With PBE, we obtain for witherite (barium carbonate) [Pnma] a density of 4.06 g/cc, a decomposition energy (negative if stable) of 37 meV atom⁻¹ and an E_coh of 6.07 eV/atom. Measurements on it find a density of 4.3 g/cm³ (witherite).
Calculations on LaRu2Si2N [I4/mmm] with r2SCAN yield a magnetization M of 0.00 μB per atom.
Calculations on Cs2PbF6 [P-3m1] with G0W0 from r²SCAN (with r²SCAN's spin-orbit coupling added) yield a theoretical direct QP gap (G₀W₀+SOC) of 7.46 eV and a theoretical Eg,dir − Eg (G0W0+SOC) of 0.00 eV.
Calculations on Fe2CoPdN [Pmma] with r2SCAN yield a volume per atom of 11.3 Å3/atom.
With r2SCAN, we obtain for Cs2Al2O(AsO4)2 [P-1] a volume per atom of 17.8 Å3/atom. In experiments on Cs2Al2O(AsO4)2 (P-1), the volume is 17.66 Å³/atom (295 K, diffraction).
Calculations on Cs2CuPaS4 [Fddd] with r²SCAN+rVV10 yield a magnetization M of 0.00 μB per atom.
With r²SCAN+U+rVV10, we obtain for Ni2GeCl6 [Pnnm] a volume per atom of 20.9 Å3/atom.
With the free ion's multiplets, we obtain for CeIr2B2 [Fddd] an effective magnetic moment of the free f ion at room temperature of 2.6 μB.
Calculations on Bi3O2Se3 [I4/mmm] with a Pourbaix diagram (r²SCAN+rVV10, with tabulated energies of ions and oxides) yield a maximum fraction of atoms other than O and H dissolved or released as gas at pH 7 between −0.7 and 0.7 V of 50 %, a PBR based on oxygen-containing solid products at the largest decomposition driving force (pH 7, −0.7 to 0.7 V) of 0.0 and a maximum aqueous decomposition free energy ΔG_pbx between −0.7 and 0.7 V at pH 7 of 1.06 eV/atom.
With r2SCAN, we obtain for Sr2Pd2Al [Fdd2] a modulus of elasticity in shear of 24 GPa and an E-modulus of 63 GPa.
Calculations on Ca3Cu2O4Cl2 [I4/mmm] with r2SCAN yield a theoretical min. direct gap of 1.31 eV.
Calculations on Ti4Ta5C8O2 [P-3m1] with r²SCAN+rVV10 yield an E_f of -1.20 eV/atom.
With r2SCAN, we obtain for Sr4Be3Si3F2 [R3m] a modulus of elasticity in shear of 46.8 GPa and an E-modulus of 112 GPa.
With r2SCAN, we obtain for ErRe2Si2 [Pmmn] (remark: 4f moments left out) a magnetization M of 0.00 μB per atom.
Calculations on BaMnCoSi2 [P4/nmm] with r2SCAN yield an E_f of -0.36 eV/atom.
Calculations on CaPtSb2 [P4/nmm] with r2SCAN yield a volume per atom of 24.7 Å3/atom.
With r2SCAN, we obtain for MgNi4ZnP2 [Pm] a volume per atom of 12.7 Å3/atom.
Calculations on CsCuAu2Te2 [Cccm] with r2SCAN yield a volume per atom of 30.5 Å3/atom.
With r2SCAN, we obtain for LaCd2 [P6/mmm] a modulus of elasticity in shear of 24 GPa and an E-modulus of 63 GPa.
Calculations on Li3NiFe2F12 [I41md] with r²SCAN+U yield a site magnetic moment (max.) of 4.04 μB, a magnetic polarization J of 0.06 T and an energy advantage of parallel spin alignment over the best alternative arrangement of -29.7 meV per magnetic atom.
With PBE, we obtain for Al4SiC4 [P63mc] a theoretical min. direct gap of 1.77 eV. Experimentally, Al4SiC4 (P63mc) has a smallest direct gap of 3.2 eV (hexagonal wurtzite-type Al4SiC4, phase modulated spectroscopic ellipsometry).
With r²SCAN+rVV10, we obtain for Rb2CuVS4 [F222] a B0 of 25 GPa.
Calculations on Li2Co2(SO4)3 [C2] with r²SCAN+U yield a density of 2.80 g/cc and a decomposition energy (negative if stable) of 48 meV atom⁻¹.
Calculations on V2OSe2 [I4/mmm] with r²SCAN+rVV10 yield a site magnetic moment (max.) of 1.25 μB, a magnetic polarization J of 0.00 T and an energy advantage of parallel spin alignment over the best alternative arrangement of -36 meV per magnetic atom.
With r²SCAN+rVV10, we obtain for Rb3Cu2Cl7 [Ccce] an E_f of -1.59 eV/atom.
With PBE, we obtain for HfSbNS [P21/m] a theoretical E_gap of 0.22 eV.
Calculations on Cr2VSe4 [C2/m] with r2SCAN yield a site magnetic moment (max.) of 2.80 μB, a magnetic polarization J of 0.00 T and an energy advantage of parallel spin alignment over the best alternative arrangement of -35 meV per magnetic atom.
With r2SCAN, we obtain for PdAgCd2 [P4/mmm] a B0 of 103 GPa.
With r²SCAN+rVV10, we obtain for Na2CaSe2 [Ima2] a density of 3.13 g/cc, a decomposition energy (negative if stable) of 123 meV atom⁻¹ and an E_coh of 3.54 eV/atom.
With r²SCAN+rVV10, we obtain for manganous bromide (MnBr2) [C2/m] (remark: the magnetic order is undecided) a site magnetic moment (max.) of 4.48 μB, a magnetic polarization J of 0.25 T and an energy advantage of parallel spin alignment over the best alternative arrangement of -37 meV per magnetic atom. In experiments on MnBr2 (CdI2 type, P-3m1), the ordered moment is 5 μB (for Mn).
Calculations on Rb7CuF9 [P4/mmm] with r2SCAN yield a site magnetic moment (max.) of 0.76 μB, a magnetic polarization J of 0.03 T, an abs((N_↑ − N_↓)/(N_↑ + N_↓)) at EF of 100 % and an energy advantage of parallel spin alignment over the best alternative arrangement of 0.0 meV per magnetic atom.
Calculations on TmLuAu2 [Fm-3m] with PBE (remark: 4f moments left out) yield a magnetization M of 0.00 μB per atom.